When CuAgCdSnS4 [I-4, no. 82] is calculated with r2SCAN, the density is 4.836 g/cm^3, the average distance from each atom to its closest neighbor is 2.377 Å, the a-axis lattice constant is 5.720 Å, the lattice parameter c is 11.14 Å and the mean distance between the cadmium site and the 4 closest atoms is 2.562 Å.

When HfAuAl [P63/mmc, no. 194] is calculated with r2SCAN+rVV10, the electronic density of states near the Fermi level (within about 0.2 eV) is 0.619 states/eV per atom.

When Cs2PdH2 [I4/mmm] is calculated with PBEsol, the static dielectric constant κ is 10.7.

We ran PBEsol on scheelite-type YVO4 [I41/a, no. 88] and found that its cell volume per atom is 11.6 Å^3/atom. Measurements on YVO4 (I41/amd) find a volume of 13.28 Å³/atom (diffraction).